Calculated properties

r2SCAN gives Cs2SiCl6 (Fm-3m) (remark: doubtful) a reciprocal of the direction-averaged inverse hole effective mass of 2.276 m₀.
r2SCAN predicts that Ga4SnSb2Te (I-42m) (at 2 gigapascals) has a lowest zone-center optical phonon frequency (negative if imaginary) of 51.16 cm^-1.
HSE06 gives Fe4Ir (I4/m) (+1% uniaxial strain along [110]) a V/N of 13 Å3/atom.
HSE06 gives zircon-type LuPO4 (I4_1/amd) a computed band gap of 8.0 eV. When it is measured, the optical gap is 8.6 eV (host exciton creation energy).
MVS predicts that ScInAl2N4 (P2/m) has a me* of 0.57 m₀.
PBEsol predicts that LiKSO4 (I-4) (fixed LiAgSO4 cell) (remark: without LO-TO splitting) has a top zone-centre optical mode of 1145 cm^-1.
PBEsol gives Ti2NbSn (Fm-3m) an intrinsic resistivity at 300 K of 32 μΩ cm.
HSE06+D3(BJ) predicts that H2ScBr5 (P1) has a computed band gap of 4.1 eV.